Calculations on luzonite-type InGa3P4 in P-43m with DFT (r2SCAN) yield an energy of formation of -0.46 eV per atom.

Calculations on Ga₂Cu₂Te₃Se in C2 with HSEsol yield a calculated band gap of 1.35 eV.

Calculations on Sc₂S₃O₁₂ in R3̄ with DFT (r2SCAN) yield a density of 2.52 g/cm³, an energy above competing phases of -324 meV/atom and a cohesive energy of 5.25 eV/atom. Experimentally, it has a density of 2.575 g/cm³ (rhombohedral, powder, direct density measurement).

With Boltzmann equation in PET-OMat, on a structure that the potential relaxed and DFT didn't, we obtain for LiAlO2 in R-3m (temperature: 300) a share of the lattice thermal conductivity that is tunnelling between modes at 300 K by the Boltzmann equation in a learned potential of 3.04 %, a share of the heat-carrying phonons' scattering that is by four-phonon collisions at 300 K by the Boltzmann equation in a learned potential of 19.5 %, a free path beyond which half of the heat is carried at 300 K by the Boltzmann equation in a learned potential of 11.0 nm, a lattice thermal conductivity along a at 300 K by the Boltzmann equation in a learned potential of 20.90 W/(m K), a lattice thermal conductivity along b at 300 K by the Boltzmann equation in a learned potential of 20.90 W/(m K) and a lattice thermal conductivity along c at 300 K by the Boltzmann equation in a learned potential of 8.36 W/(m K). In the lab, LiAlO2 (P41212) shows a thermal conductivity of 13.5 W/(m K) (300 K, experimental value quoted from Ortiz et al.).

Calculations on Ga₂Sr₃As₄ in C2/c with r²SCAN+rVV10 yield a net moment of 0.00 μB per atom.

With PBEsol, for the best-conducting or the mean polarisation, we obtain for beta-pyrochlore Os₂RbO₆ (wavelength: 633, thickness: 10) (remark: above a zero of ε1 at 0.23 eV that is too damped to count) an energy of the lowest plasmon for the best-conducting or the mean polarisation of 2.16 eV.

Calculations on ZrCu₂Cs₂S₄ in C222 with r²SCAN+rVV10 yield a density of 4.45 g/cm³, an energy above competing phases of 44 meV/atom and a cohesive energy of 4.39 eV/atom.

With Boltzmann equation in PET-MAD, on a structure that the potential relaxed and DFT didn't, we obtain for Hf₂O₉As₂ in C2/m (temperature: 300) a share of the lattice thermal conductivity that is tunnelling between modes at 300 K by the Boltzmann equation in a learned potential of 10.27 %, a share of the heat-carrying phonons' scattering that is by four-phonon collisions at 300 K by the Boltzmann equation in a learned potential of 14.2 %, a free path beyond which half of the heat is carried at 300 K by the Boltzmann equation in a learned potential of 18.9 nm, a lattice thermal conductivity along a at 300 K by the Boltzmann equation in a learned potential of 2.64 W/(m K), a lattice thermal conductivity along b at 300 K by the Boltzmann equation in a learned potential of 5.08 W/(m K) and a lattice thermal conductivity along c at 300 K by the Boltzmann equation in a learned potential of 2.26 W/(m K).

With r²SCAN, harmonic, we obtain for GaY₃O₆ in Cmc2₁ a lowest optical phonon at Γ (negative if imaginary) by r2SCAN of 93 cm⁻¹, a highest phonon at Γ without the LO shift by r2SCAN of 676 cm⁻¹, a lowest phonon among the waves that double the cell (negative if imaginary) by r2SCAN of 72 cm⁻¹, a most imaginary phonon (negative, or 0 if there is none) by r2SCAN of 0 cm⁻¹, a top of the phonon spectrum by r2SCAN of 693 cm⁻¹ and a mean phonon frequency by r2SCAN of 338 cm⁻¹.

Calculations on Zr₃O in R3̄c with DFT (PBEsol) yield a volume of 17.4 Å³ per atom. In the lab, Zr3O (R-3c) shows a volume of 17.83 Å³/atom (diffraction).

Calculations on Pd₂YSi₂ in I4/mmm with r²SCAN, with independent particles yield a film's extinction coefficient k at 248 nm of 1.67 and a film's refractive index n at 248 nm of 2.08.

With DFT (r2SCAN), we obtain for Mg4CdTe5 in P3m1 a calculated Kane energy of the transition across the least direct gap of 7.30 eV.

Calculations on CdGe2O5 in P-1 with G0W0 from r²SCAN yield a calculated excess of the least direct gap over the band gap by G0W0, before the exciton of 0.19 eV.

Calculations on AgNi2TeO6 in P1 with r²SCAN+U yield a density of 6.59 g/cm³ and an energy above competing phases of 44 meV/atom.

With r²SCAN, for the best-conducting or the mean polarisation, we obtain for GaHf₃O in Cmcm (remark: above a zero of ε1 at 1.60 eV that is too damped to count) an energy of the lowest plasmon for the best-conducting or the mean polarisation of 18.35 eV.

With r²SCAN+rVV10, we obtain for HgIn4Te3 in I-42m an energy of formation of -0.22 eV per atom.